First-principles data

Crystal & Space group & Method & Volume [Å³ per atom] & measured \\
\hline
LiNbO3-type zinc metastannate & R3c, rhombohedral & HSE & 11.2 & - \\
magnesium plumbide & P4$_{2}$/mnm, tetragonal & HSE & 31.0 & Mg2Pb (Fm-3m): volume 26.62 Å³/atom (diffraction) \\
silver gold gallium telluride (Ag$_{3}$AuGa$_{4}$Te$_{8}$) & P222$_{1}$, orthorhombic & r2SCAN+rVV10 & 30.0 & - \\
Ca4Pd3Ag & Im-3m & r²SCAN & 22.3 & - \\
barium hafnium zirconium oxide (Ba$_{8}$Hf$_{3}$Zr$_{5}$O$_{24}$) & R$\bar{3}$m, rhombohedral & HSEsol & 14.3 & - \\
copper nickel oxide (CuNi$_{6}$O$_{12}$) & P$\bar{1}$, triclinic & r²SCAN & 10.1 & - \\
Pr$_{3}$Ge$_{2}$Br & P$\bar{3}$m1, trigonal & r2SCAN+rVV10 & 29.4 & - \\
Ag2CdGeS4 & Pmn21 & r2SCANh & 23.0 & - \\
barium zirconium oxide (Ba$_{6}$ZrO$_{8}$) & Fm$\bar{3}$m, cubic & r²SCAN & 20.9 & - \\
HgIn2S4 & I-4 & r2SCAN+rVV10 & 25.4 & HgIn2S4 (Fd-3m): volume 22.57 Å³/atom (diffraction) \\
lutetium nickel carbide (LuNiC$_{2}$) & Cm, monoclinic & r²SCAN & 11.4 & - \\
francium lead fluoride (FrPbF$_{3}$) & R3m, rhombohedral & r2SCAN+rVV10 & 22.2 & - \\
Ag3HgNbO4 & P1 & r²SCAN & 16.2 & - \\
cobalt manganese indium oxide (CoMnIn$_{2}$O$_{6}$) & R3, rhombohedral & r2SCAN+U & 11.1 & - \\
palladium beryllium silicide (Pd$_{2}$Be$_{3}$Si) & P6$_{3}$/mmc, hexagonal & r²SCAN & 10.8 & - \\
AgGaGeSiP$_{4}$ & I$\bar{4}$, tetragonal & r²SCAN & 20.1 & - \\
Al$_{7}$Sn$_{2}$GeSiSb$_{7}$ & P3m1, trigonal & r2SCAN+rVV10 & 28.9 & - \\
Cu$_{4}$SiS$_{5}$ & I$\bar{4}$, tetragonal & r²SCAN & 17.4 & - \\
vanadium dioxide & C2/m, monoclinic & r²SCAN & 10.3 & VO2 (P21/c): volume 9.84 Å³/atom (diffraction) \\
GaGeSbO$_{6}$ & P4$_{2}$nm, tetragonal & r²SCAN & 10.2 & - \\
intermetallic Mn$_{5}$Ga$_{2}$Al & I4/mmm, tetragonal & r²SCAN & 14.0 & - \\
Ba2Hf2Ge3O12 & P212121 & r²SCAN & 14.7 & - \\
intermetallic Na$_{5}$Sn$_{2}$Bi & P4/mmm, tetragonal & r2SCAN+rVV10 & 26.3 & - \\
magnesium hafnium nitride (MgHf$_{5}$N$_{6}$) & C2/m, monoclinic & r²SCAN & 11.4 & - \\
calcium mercury titanium oxide (Ca$_{3}$HgTi$_{4}$O$_{12}$) & P4$_{2}$2$_{1}$2, tetragonal & r2SCANh & 11.2 & - \\
Be$_{9}$Sb$_{2}$SiTe$_{8}$ & P$\bar{4}$m2, tetragonal & r2SCAN+rVV10 & 22.8 & - \\
radium copper oxide (RaCu$_{2}$O$_{4}$) & Cmmm, orthorhombic & HSE & 16.7 & - \\
ilmenite NiTiO3 & R-3 & r²SCAN & 10.0 & volume 10.08 Å³/atom (diffraction) \\
Pb2HfTiO6 & R3 & r²SCAN & 13.3 & - \\
lead iron tantalate & I4mm, tetragonal & HSE & 13.5 & - \\
rubidium potassium aluminum oxide (RbKAl$_{2}$O$_{4}$) & Pbca, orthorhombic & r²SCAN & 14.8 & - \\
Mg$_{4}$Ni$_{6}$Ge$_{2}$AsO$_{16}$ & R3m, rhombohedral & r2SCAN+U & 10.0 & - \\